- Ca4NF5 (P2/m, no. 10): PBEsol ΔSCF, scaled to measurement est. first 4f-to-5d transition energy of Ce(III) in absorption 2.84 eV
- D023 hafnium trialuminide: PBEsol G-modulus 87 GPa, elastic modulus (E) 206 GPa
- (10-12) CaAl2Si2 surface (P-3m1, no. 164): r2SCAN γ_surf 0.90 J m-2
- Sr2PtGe (P2_1/m, no. 11): r2SCAN+rVV10 magnetic moment per atom 0.00 μ_B/atom
- 1T-MoS2 (P-3m1), (10-10) surface: r2SCAN+rVV10 (remark: perhaps lowered by a distortion) γ_surf 0.30 J m-2
- NiPdSi2 (P2_1/m, no. 11), isolated Hf impurity: r2SCAN enthalpy of dissolution per Hf atom 0.17 eV, solution enthalpy ΔH_sol of Hf at the solid solubility limit 2.12 eV, volume change per Hf solute atom 8.1 Å^3
- Rb5O2 (C2/m, no. 12): r2SCAN+rVV10 percentage area of the main crystallographic form in the equilibrium habit 42 %, Wulff shape flatness 1.706
- LaGd3 (P6_3/mmc, no. 194): r2SCAN bulk modulus B 34 GPa
- YAsTe (Pnma), no spin: r2SCAN average volume per atom 25.5 A^3/atom
- Al3O3(PO4) (R3m, no. 160): HSE06 with spin-orbit coupling where it matters, over all directions average electron effective mass 0.44 m₀
- Sc3SnTe2 (Immm, no. 71): r2SCAN+rVV10 G-modulus 41 GPa, elastic modulus (E) 102 GPa
- L12 TaIr3: r2SCAN E_form -0.75 eV atom⁻¹
- yttrium hafnate pyrochlore: r2SCAN mass density 7.51 g/cm^3, energy above the lowest-energy combination of other phases 34 meV per atom, atomisation energy per atom 7.55 eV atom⁻¹
- SrSnS3 (Pnma): HSE06 valence-band N_v*K* at the HSE06 level 6.4, HSE06 hole effective mass along the lightest direction 0.60 m₀, m_h* in the heaviest direction (HSE06) 47.46 m₀, HSE06 minimum direct VB1–VB2 splitting near the VBM 0.00 eV, assured hole complexity factor calculated with the HSE06 hybrid functional 6.4, assured hole density-of-states effective mass (HSE06) 3.21 m₀
- (100) Na2FeF5 surface (C2/c, no. 15): r2SCAN IP 6.72 eV
- Zn12Ti23SnO60 (Cm, no. 8): HSE06 calculated band gap 4.43 eV